DFT results

Ba2 Ni1 O5 Pd1 (#51) was studied in r²SCAN+U, where its cell volume per atom equals 15.4 Å3/atom.

Within AMSET (on r²SCAN's bands), As2 Ba1 Ga1 Li1 O5 Sc2 Sr2 (#119) (light: sun, lifetime: 1, gap: G0W0, bands: semilocal) is found to have a μe in the photovoltaic cell of 35.4 cm²/(V s) and a hole mobility in the cell of 14.4 cm²/(V s).

Within r²SCAN+rVV10, As1 S5 Y1 Zr1 (#4) is found to have a cell volume per atom of 20.3 Å3/atom.

Within r2SCAN meta-GGA, Ag2 Au2 Mn1 (#12) is found to have a largest site-resolved magnetic moment of 4.27 μB, a magnetization of 0.60 T, a modulus of the electron spin polarization P(EF) of 13 % and an energy gain of the FM state over the most stable alternative spin configuration of 18 meV per magnetic atom.

Mn1 N5 Y4 (#87) was studied in r2SCAN meta-GGA, where its D_calc equals 5.79 g/cc, its decomposition energy (negative if stable) equals 127 meV/atom and its cohesive energy (E_coh) equals 5.92 eV atom⁻¹.

rutile MnO2 was studied in HSE06 hybrid DFT, where its average altermagnetic splitting ⟨ΔE⟩ from HSE06 equals 0.094 eV.

Within r2SCAN meta-GGA, Ru2Nb2O5 (P21/m) is found to have a heat of formation of -2.06 eV atom⁻¹.

Cu1 O5 Ru1 (#15) was studied in r²SCAN+rVV10 (remark: the magnetic order is undecided), where its magnetic moment per atom equals 0.06 Bohr magnetons per atom.

Within r²SCAN+rVV10, Ga1 S5 Sn1 Ta1 (#147) (treated as non-magnetic) is found to have a calculated VBM–CBM gap of 0.00 eV.

Within r2SCAN meta-GGA, Ca2 O5 Y2 (#139) is found to have a cell volume per atom of 18.1 Å3/atom.

Within HSE06 hybrid DFT, CmOI (Pmmn) is found to have a calculated smallest direct gap of 3.95 eV.

Within r²SCAN+rVV10, Hg2ZnS3 (P1) is found to have a magnetic moment per atom of 0.00 Bohr magnetons per atom.

Within r²SCAN+rVV10, MgTe (P42/mnm) is found to have a magnetic moment per atom of 0.00 Bohr magnetons per atom.

Au3 Cs5 Pt1 (#194) was studied in r2SCAN meta-GGA, where its cell volume per atom equals 39.3 Å3/atom.

Within r2SCAN meta-GGA, Ge1 In2 O2 (#10) is found to have a heat of formation of -1.23 eV atom⁻¹.

half-Heusler ZrRuSb was studied in r2SCAN meta-GGA, where its calculated VBM–CBM gap equals 0.00 eV.

Mo2 S5 (#1) was studied in r²SCAN+rVV10, where its heat of formation equals -0.84 eV atom⁻¹.

Within r2SCAN meta-GGA, the (01-18) surface of Li4Pm2TlAl (R-3m) is found to have a vacuum work function of 3.05 eV.

Cr3 Si1 V2 (#63) was studied in r2SCAN meta-GGA, where its largest site-resolved magnetic moment equals 2.08 μB, its magnetization equals 0.59 T and its modulus of the electron spin polarization P(EF) equals 64 %.

Within rev-vdW-DF2, Bi1 In1 Te2 (#166) is found to have a cell volume per atom of 33.6 Å3/atom.

Ga1 K1 O4 Si1 (#159) was studied in r2SCAN meta-GGA, where its cell volume per atom equals 14.8 Å3/atom.

Within r²SCAN+U, NbV3O8 (C2) is found to have a K0 of 202 GPa.

When YPS4 (I41/acd) is measured, the volume is 22.47 Å³/atom (diffraction). YPS4 (P21/c) was studied in r²SCAN+rVV10, where its cell volume per atom equals 26.0 Å3/atom.

Fe1 I1 (#216) was studied in r²SCAN+U+rVV10, where its energy gain ΔE of the lowest spin order identified, collinear or noncollinear, vs. the candidate's own order equals 0.0 meV per magnetic atom, its stabilisation energy of non-collinear magnetic order at fixed crystal structure equals 0.0 meV per magnetic atom, its E(lowest collinear) − E(noncollinear) equals 0.0 meV per magnetic atom, its noncoplanar energy gain ΔE vs. the lowest collinear or coplanar spin arrangement equals 0.0 meV per magnetic atom, its EFM − E_min (minimum over collinear and non-collinear orders) equals 25 meV per magnetic atom and its magnetisation with non-collinear order allowed equals 0.00 T.

Ni4Pd4Cu (I4mm) was studied in r2SCAN meta-GGA, where its heat of formation equals 0.00 eV atom⁻¹.

Within HSE06 hybrid DFT, C1 K4 O3 S1 Se1 (#156) is found to have a calculated VBM–CBM gap of 3.03 eV.

the Mn11 Pd21(1 1 1) surface (#123) was studied in r2SCAN meta-GGA, where its E_surf equals 1.52 J/m².

Within r²SCAN+rVV10, CuNiFeKrS4 (P-1) (remark: the magnetic order is undecided) is found to have a magnetic moment per atom of 0.07 Bohr magnetons per atom.

Experimentally, Br5 P1 (Pbcm) has a formation enthalpy of -269.9 kJ/mol (298.15 K). Br5 P1 (#129) was studied in r²SCAN+rVV10, where its heat of formation equals -0.33 eV atom⁻¹.

the Ga2 Mn1 Mo1 Ru3 Ti1(0 1 0) surface (#67) was studied in r2SCAN meta-GGA, where its E_surf equals 2.26 J/m².

Co1 Fe1 Mn2 (#216) was studied in r2SCAN meta-GGA (remark: the magnetic order is undecided), where its largest site-resolved magnetic moment equals 3.60 μB, its magnetization equals 1.00 T, its modulus of the electron spin polarization P(EF) equals 26 % and its energy gain of the FM state over the most stable alternative spin configuration equals -28 meV per magnetic atom.

Within HSE06 fit to orders, Cu3 Hf1 Mn1 O6 Sc1 (#182) (transition: Néel) is found to have a MFA antiferromagnetic ordering temperature T_N by total-energy mapping with the HSE06 hybrid functional of 1 K, a θCW (HSE06, fit to magnetic configurations) of 0.0 K, a magnon bandwidth from HSE06 energy mapping of 0.000 meV and a magnon velocity from HSE06 energy mapping of 0.0 km/s.